Calculated properties

PBEsol+D3 predicts that ordered Mg0.25Cd0.5Hg0.25Te [P3m1] has a ΔE_f of -0.35 eV/atom. r²SCAN predicts that Sc3ZrRu4 [C2/m] has a ΔE_f of -0.66 eV/atom. HSE predicts that Ba4Sn2SO7 [C2/m] has a ΔE_f of -2.17 eV/atom. BEEF-vdW predicts that CoGa2O6 [Pnnm] (FM spin arrangement) (remark: doubtful: it includes the strain energy of another functional's geometry) has a ΔE_f of -1.11 eV/atom. vdW-DF-cx gives Ba2SrIrO6 [Fm-3m] (remark: doubtful: it includes the strain energy of another functional's geometry) a ΔE_f of -2.39 eV/atom. LAK gives Pb3In4O9 [R32] (remark: doubtful: it includes the strain energy of another functional's geometry) a ΔE_f of -1.63 eV/atom. PET-OMat-S (machine-learned potential) predicts that Cr3Co4 [I4/mmm] (remark: doubtful: it relaxed to a cell whose proportions differ from the given one's by over 8%) has a ΔE_f of 0.17 eV/atom. GGA-PBEsol predicts that BiAlCl6 [R-3] has a ΔE_f of -1.24 eV/atom. SCAN predicts that NbMoPtNi [Pmmm] (remark: doubtful: it includes the strain energy of another functional's geometry) has a ΔE_f of -0.38 eV/atom. HSE gives SnHg4S5 [P3m1] (remark: doubtful: it includes the strain energy of another functional's geometry) a ΔE_f of -0.19 eV/atom. N12 predicts that NiTi2Te4 [C2/m] has a ΔE_f of -0.62 eV/atom. r2SCAN+SOC predicts that Pd2AlGe [P21/c] (remark: doubtful: it includes the strain energy of another functional's geometry) has a ΔE_f of -0.60 eV/atom. In the lab, FeCo2Si (Fm-3m) shows a formation enthalpy of -154 kJ/mol, or -0.398 eV/atom (powder, 298 K, high-temperature direct synthesis calorimetry). OFR2 predicts that FeCo2Si [P4/mmm] (remark: doubtful: it includes the strain energy of another functional's geometry) has a ΔE_f of -0.34 eV/atom. MS-B86bl gives Y2AsBi [P4/mmm] a ΔE_f of -1.22 eV/atom. PET-OMat-S (machine-learned potential) gives Hf3Pt [Cmcm] a ΔE_f of -0.57 eV/atom. Measurements on B2O3 (P3121) find a formation enthalpy of -1272.8 kJ/mol (α (hexagonal), single crystal). r²SCAN gives α-B2O3 a ΔE_f of -2.57 eV/atom. Experiment gives VPt3 (I4/mmm) a formation enthalpy of -110 kJ/mol (direct synthesis calorimetry at 1473 K). r²SCAN predicts that VPt3 [Pmmn] has a ΔE_f of -0.50 eV/atom. r2SCAN+SOC predicts that Ga5Sb2AsS3 [Pmm2] (remark: doubtful: it includes the strain energy of another functional's geometry) has a ΔE_f of -0.48 eV/atom. PET-OMat-S (machine-learned potential) predicts that Mg2ZnS2Te [Cmc21] has a ΔE_f of -1.05 eV/atom. HSE gives Ni9GeSb2 [P4/mmm] a ΔE_f of -0.18 eV/atom. MACE-MPA-0 (machine-learned potential) gives LiNbPt2 [P4/mmm] a ΔE_f of -0.65 eV/atom. SOGGA11 gives Ta3CaN [Cmcm] (remark: doubtful: it includes the strain energy of another functional's geometry) a ΔE_f of -0.08 eV/atom. PET-MAD-S 1.6 (machine-learned potential) gives Cu2TiSe2Te [Imm2] a ΔE_f of -0.55 eV/atom. r²SCAN predicts that delafossite AgInO2 [R-3m] has a ΔE_f of -1.27 eV/atom. r²SCAN gives Sc6AgTeSe [P-62m] a ΔE_f of -0.73 eV/atom. LDA predicts that Pb3S2Se [P63/mmc] (remark: doubtful: it includes the strain energy of another functional's geometry) has a ΔE_f of -0.44 eV/atom. GGA-PBEsol predicts that Ga4AlB3P8 [Pmm2] has a ΔE_f of -0.24 eV/atom. SevenNet-l3i5 (machine-learned potential) predicts that Pt4Ag3 [I4/mmm] has a ΔE_f of 0.04 eV/atom. r²SCAN predicts that Sn6SSe3Te2 [P3m1] has a ΔE_f of -0.35 eV/atom. r²SCAN predicts that Si2SO3 [C2] (38% unlike-species pairs, C2 ordering) has a ΔE_f of -2.44 eV/atom. LDA gives ordered Ba0.5Ca0.5SnO3 [P4/mmm] (remark: doubtful: it includes the strain energy of another functional's geometry) a ΔE_f of -2.55 eV/atom. PET-OMat-S (machine-learned potential) gives Ca3Ga4Si2 [C2/m] a ΔE_f of -0.46 eV/atom.